Calculated properties

formula & symmetry & case & measured & theory & remark & result \\
\hline
cubic yttrium trialuminide & Pm$\bar{3}$m, no. 221 & using the YPt$_3$ cell parameters & - & r2SCAN+rVV10 & - & average DOS within approximately ±0.2 eV of the Fermi level 0.239 states/eV per atom; average v$_F$ 9.838 10⁵ m/s \\
cubic Ge$_5$N$_8$Si & F$\bar{4}$3m, no. 216 & +3% biaxial (111) strain at constant perpendicular cell length & - & HSE06@PBE & - & calculated bandgap energy 2.49 eV \\
chalcopyrite CuInSe2 & I-42d & -2% uniaxial strain along [001] & unstrained CuInSe2 (I-42d): highest zone-centre phonon 212 cm⁻¹ (unpolarised far-infrared reflectivity) & DFT (PBE) & without LO-TO splitting & highest optical phonon frequency at Γ 197 cm^-1 \\
WMoTe4 & Pm & -1% biaxial strain in the (001) plane & - & PBE+D3(BJ) & - & volume 24.4 A^3/atom \\